First-principles data

Cd4Zn3S6Se (R3m), at p = 3 GPa
functional: HSE06 hybrid DFT
calculated electronic band gap: 1.82 eV

anatase TiO2, biaxial ε∥ = -2%, (100) plane
functional: DFT (PBEsol)
remark: without LO-TO splitting
ω_max(Γ): 666 1/cm
lab value: unstrained TiO2 (anatase, I41/amd): highest zone-centre phonon 639 cm⁻¹ (powder, Raman)

RbBaSrO6I (R3)
functional: CAM-B3LYP
calculated electronic band gap: 7.03 eV

Sn3SiO8 (Immm)
functional: AM05
directionally averaged hole effective mass (harmonic mean): 1.381 m₀

Ba2Au (Amm2)
functional: HSE06 hybrid DFT
calculated electronic band gap: 0.00 eV

TiMoSSe3 (P3m1), +1.6% (0001) biaxial strain, out-of-plane dimension fixed
functional: r2SCAN meta-GGA
N(E) within ~0.2 eV of EF: 0.357 states/eV per atom

HfSnPtSeS5 (P1)
functional: HSE06 hybrid DFT
calculated electronic band gap: 2.05 eV

HfPdPb (F-43m)
functional: PET-OMat-S (machine-learned potential)
remark: without LO-TO splitting
ω_max(Γ): 164 1/cm

InGa4AsBi4 (R3m), in the unit cell of InGa4AsSb4
functional: r²SCAN+D3(BJ)
calculated electronic band gap: 0.00 eV

HfSSe (P-3m1)
functional: optB88-vdW
remark: without LO-TO splitting
ω_max(Γ): 312 1/cm

InGaAl4N3P3 (Cm), +3% [100] uniaxial strain, lateral dimensions fixed
functional: r2SCAN meta-GGA
remark: without LO-TO splitting
ω_max(Γ): 679 1/cm

Mg3Zn5Ge4 (P-43m)
functional: HSE06 hybrid DFT
calculated electronic band gap: 0.00 eV

Mo2InGaO6 (Pm)
functional: rVV10
remark: doubtful: it includes the strain energy of another functional's geometry
heat of formation: -1.63 eV per atom

MnCrB2 (Amm2), in the unit cell of WCrB2
functional: TPSS
net spin moment: 0.68 μB per atom

NbPtCu2 (P4/mmm)
functional: SevenNet-l3i5 (machine-learned potential)
remark: doubtful: it relaxed to a cell whose proportions differ from the given one's by over 8%
elastic modulus C44: 40.85 GPa
Hill-averaged Poisson ratio: 0.386
longitudinal acoustic velocity (polycrystalline average): 4.021 km/s
polycrystalline shear wave velocity: 1.736 km/s
Debye temperature from elastic wave velocities: 238.6 K

SrLiIn4Pd2 (Immm)
functional: r²SCAN+SOC
N(E) within ~0.2 eV of EF: 0.407 states/eV per atom